| compound | space group | case | method | remark | computed band gap Eg [eV] | measured |
|---|---|---|---|---|---|---|
| tetragonal spinel lithium zinc niobate | P4_322 | - | RPBE | - | 2.92 | - |
| β-gallium(II) sulfide | - | r2SCAN+rVV10 optimized structure | G₀W₀@r2SCAN | - | 2.76 | band gap 2.5 eV |
| orthorhombic lanthanum rhodate | - | using the r²SCAN-relaxed structure | G₀W₀@r2SCAN | - | 1.62 | band gap 1.6 eV (perovskite, approximate value) |
| Ba6BiB3S12 | P2_1/c | - | r2SCAN0 | - | 4.43 | - |
| antimony selenoiodide | Pnma | - | AM05 | it relaxed far from the starting structure | 1.31 | band gap 1.66 eV |
| Na3VB6O13 | P212121 | - | HSE06 | it relaxed far from the starting structure | 5.40 | - |
| zinc monoarsenide | Pbca | - | SCAN | - | 0.52 | band gap 0.9 eV (diffuse reflectance) |
| alpha-strontium metasilicate | - | - | HSE06 | - | 6.40 | - |